We ran r2SCAN on ScCoRu (Imma, #74) and found that its heat of formation is -0.34 eV atom⁻¹.
We ran PBEsol on Pb3CrO6 (Cmc2_1, #36) and found that its G is 14 GPa and its tensile modulus is 38 GPa.
We ran r2SCAN, for the best-conducting or the mean polarisation on Ti5Al2C3 (R-3m, #166) (remark: above a zero of ε1 at 1.30 eV that is too damped to count) and found that its lowest plasmon energy (best-conducting or mean polarization) is 16.71 eV.
When Cu6FeO8 (Fm-3m, #225) is calculated with r2SCAN+U, the heat of formation is -0.85 eV atom⁻¹.
When Ba2Al6O11 (Pnnm) is calculated with PBE0, the calculated minimum direct energy gap is 6.76 eV, the calculated electronic band gap Eg with SOC included is 6.75 eV, the crystal density is 4.29 g cm⁻³ and the formation energy with respect to competing phases is -3 meV atom⁻¹.
When CdGe2O5 (P-1, #2) is calculated with HSE06, the calculated minimum direct energy gap is 3.86 eV.
We ran LDA on NiInSb(331) surface (F-43m, #216) (NSP calculation) and found that its E_surf is 0.86 J/m2.
We ran r2SCAN on CaNiSi2O6 (C2/c) and found that its K0 is 126 GPa. As measured, CaNiSi2O6 (C2/c) has a bulk modulus of 124 GPa (single crystal, single-crystal X-ray P-V data to 7.76 GPa).